{"formula": "brannerite-type V₂MnO₆", "case": "(010)-plane biaxial strain: -2%", "xc": "PBEsol", "volume [Å³/atom]": 10.5, "lab value": "unstrained V2MnO6 (C2/m): volume 11.39 Å³/atom (diffraction)"}
{"formula": "Hf3N2O3", "sg": "Cmcm", "case": "+2.25% uniaxial strain along [001]", "xc": "PBE", "volume [Å³/atom]": 14.2}
{"formula": "Na", "sg": "Im-3m", "xc": "CHGNet 0.3.0 (machine-learned potential)", "volume [Å³/atom]": 37.3, "lab value": "volume 37.71 Å³/atom (5 K, diffraction)"}
{"formula": "MnAg₂SiO₄", "sg": "P3̄m1", "case": "(0001)-plane biaxial strain: +4.5%", "xc": "PBE+D3(BJ)", "volume [Å³/atom]": 13.7}
{"formula": "Ti₃SrBa₂O₉", "sg": "Amm2", "xc": "MACE-MPA-0 (machine-learned potential)", "volume [Å³/atom]": 13.1}
{"formula": "Al₅GaAs₆", "sg": "Pmm2", "case": "ε_[010] = -1%, uniaxial", "xc": "PBEsol", "volume [Å³/atom]": 22.8}
{"formula": "BiTaSc₂N₄", "sg": "P6̄m2", "case": "ε_[11̄00] = -3%, uniaxial", "xc": "PET-OMAD-S (machine-learned potential)", "volume [Å³/atom]": 11.8}
{"formula": "Sn2GeSi", "sg": "P-4m2", "case": "-1% biaxial strain in the (001) plane", "xc": "PBE+D3", "volume [Å³/atom]": 28.2}